Calculated properties

CuGaO3SSr2(100) (space group P4/nmm), 9.6 Å film | HSE12 | computed minimum direct energy gap 1.480 eV [measured: bulk CuGaO3SSr2 (P4/nmm): band gap 2.43 eV (powder, diffuse reflectance)]
ThIrBi (space group F-43m), (110) surface, 4.8 Å film | HISS | computed minimum direct energy gap 0.820 eV
ordered In0.6Al0.4P(010) (space group Cm), 6.1 Å film | HSEsol | computed minimum direct energy gap 1.459 eV [measured: In0.6Al0.4P (alloy, P63mc): band gap 2.23 eV (nanostructure, 300 K, photoluminescence)]
InSe2 (space group C2/m), sheet, 3 layers | HSE03 | computed minimum direct energy gap 1.243 eV
ordered Cs0.5Na2.5Bi(11-20) (space group P3m1), 10.9 Å film | N12-SX | computed minimum direct energy gap 0.460 eV
GaAl2AsSb2 (space group Cm), (010) surface, 4.2 Å film | HSEsol | computed minimum direct energy gap 2.168 eV
Cd2PbSe4Zn(010) (space group Cm), 8.5 Å film | HSEsol | computed minimum direct energy gap 2.094 eV
I3InSn(110) (space group C2/m), 8.6 Å film | r2SCAN | computed minimum direct energy gap 2.311 eV
HgISbTe(010) (space group Cm), 8.5 Å film | revTPSS | computed minimum direct energy gap 1.114 eV
MgZn2N2 (space group P-3m1), (11-20) surface, 8.3 Å film | HISS | computed minimum direct energy gap 1.690 eV
ordered Mg0.25Zn0.75O (space group C2/m) | PBEsol | computed minimum direct energy gap 1.330 eV [measured: Mg0.25Zn0.75O (alloy, P63mc): band gap 3.83 eV (film, optical absorption)]
InGaO2 (space group R-3m), (11-20) surface, 4.5 Å film | HSE06 (remark: doubtful) | computed minimum direct energy gap 0.231 eV
Br6CsPbTl(11-20) (space group P312), 15.1 Å film | HSEsol+SOC | computed minimum direct energy gap 2.330 eV
ordered Sr0.5Ca0.5CuAs(11-20) (space group P-3m1), 4.2 Å film | PBEsol | computed minimum direct energy gap 0.952 eV
3R-tungsten disulphide (space group R3m), sheet, 1 layer | LDA | computed minimum direct energy gap 1.885 eV [measured: bulk WS2 (3R, R3m): smallest direct gap 2.06 eV (77 K, A exciton transition energy, exciton binding not added)]
vacancy-ordered double perovskite rubidium hexabromopalladate(110), 14.6 Å film | HSE06 | computed minimum direct energy gap 1.701 eV
ordered Cs0.5Rb0.5PbBi(010) (space group Imm2), 14.0 Å film | HSE06 | computed minimum direct energy gap 0.977 eV
BeCl3Cs(110) (space group C2/m), 14.0 Å film | HSE06 | computed minimum direct energy gap 6.561 eV
Ba2TiSe4 (space group I4/mmm), (100) surface, 12.3 Å film | r2SCAN (remark: doubtful: the gap is so narrow that the bands may be crossed or inverted) | computed minimum direct energy gap 0.393 eV
Ca4AgCuN2 (space group Amm2), (010) surface, 3.5 Å film | PBEsol | computed minimum direct energy gap 0.367 eV
Ag2SrTe2 (space group P-3m1) | N12 | computed minimum direct energy gap 0.779 eV
NaO2 (space group Pa-3), (001) surface, 10.9 Å film | HSE06 | computed minimum direct energy gap 2.375 eV
F3Li2Rb(100) (space group I4/mmm), 7.7 Å film | PBEsol | computed minimum direct energy gap 5.931 eV
Cd2MgSTe2(11-20) (space group P3m1), 8.8 Å film | r2SCAN+D4 | computed minimum direct energy gap 2.147 eV